Simulation summary

In2AlTe4 (I-42m) by AM05 (remark: doubtful: it relaxed to a cell whose proportions differ from the given one's by over 8%) -> cell volume per atom 36.0 A^3/atom
IrAg2Zn6 (C2/m) by DFT-PBEsol -> cell volume per atom 14.3 A^3/atom
LaTl5Te4 (C2/m) by MACE-MPA-0 (machine-learned potential) -> cell volume per atom 39.6 A^3/atom
Ir2PtNiSi4 (Amm2) by DFT-PBEsol -> cell volume per atom 13.1 A^3/atom
UPtGa (P-62m) by SOGGA -> cell volume per atom 18.4 A^3/atom
Ta5Co (Cmmm) by EAM (force field) -> cell volume per atom 16.9 A^3/atom
Ta5Rh (Cmmm) by DFT-PBEsol -> cell volume per atom 16.9 A^3/atom
Ag2AlGaS4 (C2) by hybrid DFT (HSE06) -> cell volume per atom 21.5 A^3/atom
Cu2HfS2Se (C2/m) by SevenNet-0 (machine-learned potential) -> cell volume per atom 20.4 A^3/atom
B2 VRu (Pm-3m) by hybrid DFT (HSE06) -> cell volume per atom 13.1 A^3/atom; vs experimental value: volume = 13.50 Å³/atom (diffraction)
BaAg2SnS2Se2 (C2) by PET-OMat-S+D3(BJ) (machine-learned potential) -> cell volume per atom 26.1 A^3/atom
Ti3Ru4Al (Fmmm) by hybrid DFT (HSE06) -> cell volume per atom 13.9 A^3/atom
Y2TaNbO8 (C2) by DFT (r2SCAN) -> cell volume per atom 12.3 A^3/atom
Ta2CdBr6 (C2/m) by rev-vdW-DF2 -> cell volume per atom 25.7 A^3/atom
Lu8O8H7F (R3m) by DFT-PBEsol -> cell volume per atom 11.6 A^3/atom
Be2HgZnSe4 (Cm) by MACE-MPA-0+D3(BJ) (machine-learned potential) -> cell volume per atom 21.1 A^3/atom
Na3ErCl6 (P21/c) by DFT-PBEsol -> cell volume per atom 24.5 A^3/atom; vs experimental value: volume = 25.21 Å³/atom (diffraction)
Zr8Si (I4/mmm) by hybrid DFT (HSE06) -> cell volume per atom 21.7 A^3/atom
Cd8SeSTe6 (Pm) by PET-OMAD-S (machine-learned potential) -> cell volume per atom 32.2 A^3/atom
Ag2Al2TeSe3 (Fmm2) by PET-OMat-S+D3(BJ) (machine-learned potential) -> cell volume per atom 25.5 A^3/atom
BaMg2Ag4Zn (R-3m) by PET-OMAD-S (machine-learned potential) -> cell volume per atom 21.8 A^3/atom
Al3In9P2Sb10 (Cm) by DFT-PBEsol -> cell volume per atom 31.5 A^3/atom
CoNiB2 (Amm2) by optPBE-vdW -> cell volume per atom 8.0 A^3/atom
TaVCu (Cmmm) by BEEF-vdW -> cell volume per atom 14.8 A^3/atom
Ba2TaNbO6 (Fm-3m) by DFT (r2SCAN) -> cell volume per atom 13.8 A^3/atom
YRu4As10P2 (P1) by SevenNet-l3i5 (machine-learned potential) -> cell volume per atom 18.0 A^3/atom
SrCa3Zn (Cm) by DFT-PBEsol -> cell volume per atom 36.4 A^3/atom
AlSnO3 (P-31m) by r2SCAN+D3(BJ)-ATM -> cell volume per atom 13.7 A^3/atom
Mo2Si3C5 (Imm2) by MACE-MPA-0 (machine-learned potential) -> cell volume per atom 11.5 A^3/atom
Ni5Al3 (Cmmm) by DFT (r2SCAN) -> cell volume per atom 11.3 A^3/atom
Sc6Pb2S (P-3m1) by MACE-MPA-0 (machine-learned potential) -> cell volume per atom 23.0 A^3/atom
Ba3Os2RuRh3P6 (F222) by hybrid DFT (HSE06) -> cell volume per atom 19.8 A^3/atom